Calculated properties

Compound, Symmetry, Case, Theory, Remark, Result, experiment
LuScCS, "R3m, #160", -, HSE06, -, average volume per atom 16.4 Å^3/atom, -
iron monoaluminide, "Imma, #74", (001) plane strained biaxially by +1%, WC, -, total magnetic moment per atom 0.93 μB per atom, -
Mo2Sn2PtS10, "P-3m1, #164", -, rVV10, -, elastic stiffness constant C13 19.05 GPa; elastic stiffness constant C33 43.20 GPa; elastic stiffness constant C44 13.79 GPa; highest spin moment of any atom 0.092 μB; Voigt-Reuss-Hill Poisson ratio ν_VRH 0.250, -
LiMnSb, "P4/nmm, #129", -, HSE06, not the ground state, total magnetic moment per atom 1.67 μB per atom, -
Na2NiO2, "R-3m, #166", -, r2SCAN, -, average volume per atom 14.3 Å^3/atom, Na2NiO2 (Cmc21): volume = 11.84 Å³/atom (diffraction)
Na2HgBr2I2, "P1, #1", -, PET-OMat-S (machine-learned potential), without LO-TO splitting, top zone-centre optical mode 170 cm⁻¹, -
Ba2MnZn2As2O2, I4/mmm, +1% biaxial strain in the (001) plane, r2SCAN+rVV10, -, total magnetic moment per atom 0.54 μB per atom, -
Na2NiZnO4, "P2/m, #10", +1.2% axial strain in the [100] direction, HISS, doubtful, calculated electronic band gap 1.80 eV, -